LiNbO3-type MgTiO3 (space group R3c), +2% uniaxial strain along [11-20] by LDA => volume 10.0 Å³ per atom [experiment: unstrained MgTiO3 (R-3): volume 10.25 Å³/atom (diffraction)]
CuZrMg2 (space group No. 139) by HSE => lowest optical phonon at the zone centre (negative if imaginary) 82.96 cm⁻¹
Sn4PbMgSe6 (space group No. 10), under +2.4% shear between [001] and [010] by SevenNet-l3i5 (machine-learned potential) => lowest optical phonon at the zone centre (negative if imaginary) -32.67 cm⁻¹
tetragonal SiS2, +0.75% axial strain in the [110] direction by HSE => calculated band gap 4.24 eV
FePtIrTi (space group No. 47) by r²SCAN (remark: doubtful) => density of states within about 0.2 eV of the Fermi level 0.498 states/eV per atom, mean Fermi velocity 4.233 10⁵ m/s, spin polarisation near the Fermi level -70.31 %, largest spin moment on one atom 3.005 μB
GaAlMn2LaC (space group No. 99) by r²SCAN (remark: doubtful) => density of states within about 0.4 eV of the Fermi level 0.424 states/eV per atom, spin polarisation near the Fermi level 26.83 %, largest spin moment on one atom 2.930 μB
SnCa2Se3 (space group No. 164) by PET-OMAD-S (machine-learned potential) => volume 25.9 Å³ per atom
SnSc2Si3O11 (space group No. 1) by HSE06+D3(BJ) => bulk modulus 49 GPa